How well do first-principles methods describe NH4In(HPO3)2 (P63mc)?

Volume: calculated: r2SCAN+rVV10 10.48 Å³/atom | measured: 10.60 Å³/atom (293 K, diffraction)